First-principles data

DFT (PBEsol) run on rutile HfO2, uniaxial strain ε = +1.2% along [100] finished: average volume per atom = 12 Å3/atom [experiment: unstrained HfO2 (P21/c): volume = 11.53 Å³/atom (diffraction)]
DFT (PBEsol) run on wurtzite ZnSe in No. 186 finished: average volume per atom = 22 Å3/atom [experiment: volume = 22.39 Å³/atom (diffraction)]
PET-OMat-S (machine-learned potential) run on PtCoOSe in No. 160, ε_biax = +1.6% in the (0001) plane finished: average volume per atom = 15 Å3/atom
PBE+D3(BJ) run on InTe in No. 160, at 1.5 GPa finished: average volume per atom = 33 Å3/atom [experiment: InTe (Fm-3m) at ambient pressure: volume = 29.22 Å³/atom (diffraction)]
SevenNet-l3i5 (machine-learned potential) run on MnCoNi2 in No. 47 finished: average volume per atom = 11 Å3/atom
rev-vdW-DF2 run on TaSi4C3Ge2 in R3m finished: average volume per atom = 14 Å3/atom
DFT (PBE) run on LaTiTaO6 in No. 33, ε_biax = -2.25% in the (001) plane finished: average volume per atom = 13 Å3/atom
DFT (PBE) run on AlGaP2 in No. 156 finished: average volume per atom = 21 Å3/atom
MACE-MPA-0 (machine-learned potential) run on WMo in No. 47, ε_biax = -1.5% in the (100) plane finished: average volume per atom = 16 Å3/atom
DFT (r2SCAN) run on PtCuAl3 in No. 156, ε_biax = +2% in the (0001) plane finished: average volume per atom = 16 Å3/atom
PET-MAD-S 1.6 (machine-learned potential) run on ZrTiSi2 in No. 11 finished: average volume per atom = 16 Å3/atom
DFT (PBE) run on PdNi3 in Cmmm finished: average volume per atom = 12 Å3/atom
PET-OMat-S (machine-learned potential) run on MnFeCo2Ni4 in No. 25 finished: average volume per atom = 11 Å3/atom
PET-OMAD-S (machine-learned potential) run on GeO2 in No. 9, ε_biax = -0.75% in the (001) plane finished: average volume per atom = 16 Å3/atom [experiment: unstrained GeO2 (P42/mnm): volume = 9.26 Å³/atom (diffraction)]
WC run on AgNa7O4 in No. 166 finished: average volume per atom = 20 Å3/atom
PET-MAD-S 1.6 (machine-learned potential) run on LiCaAlF6 in No. 163 finished: average volume per atom = 12 Å3/atom [experiment: volume = 11.63 Å³/atom (diffraction)]
DFT (PBEsol) run on HfSn3Se8 in No. 1 finished: average volume per atom = 24 Å3/atom
MACE-MPA-0 (machine-learned potential) run on ErGa3 in No. 221 finished: average volume per atom = 19 Å3/atom [experiment: volume = 18.67 Å³/atom (diffraction)]
GFN1-xTB (tight binding) run on altaite (PbTe), at 6 GPa finished: average volume per atom = 28 Å3/atom [experiment: PbTe (Fm-3m) at ambient pressure: volume = 33.61 Å³/atom (298 K, diffraction)]
DFT (PBEsol) run on Cu2NiSn in Amm2 finished: average volume per atom = 13 Å3/atom [experiment: Cu2NiSn (Fm-3m): volume = 13.26 Å³/atom (diffraction)]
PBE+D3(BJ) run on VReSTe3 in No. 156, at 2 GPa finished: average volume per atom = 20 Å3/atom
GFN1-xTB (tight binding) run on SnSiGe2 in No. 156 finished: average volume per atom = 25 Å3/atom
rigid-ion Morse (force field) run on Ba2ZrTiO6 in No. 123, uniaxial strain ε = +1.6% along [001] finished: average volume per atom = 14 Å3/atom
DFT (PBE) run on Pb2ZrTiO6 in No. 99, uniaxial strain ε = -3% along [001] finished: average volume per atom = 14 Å3/atom